Simulation summary

Heusler Co2SnTi [Fm-3m] by r2SCAN meta-GGA => average electron speed at the Fermi level 4.506 10⁵ m/s, largest atomic spin magnetic moment 1.236 μB; vs experiment: ordered moment = 1.03 μB (for Co, Moment per Co)
GaTe [Pm-3m] by WC => average electron speed at the Fermi level 8.581 10⁵ m/s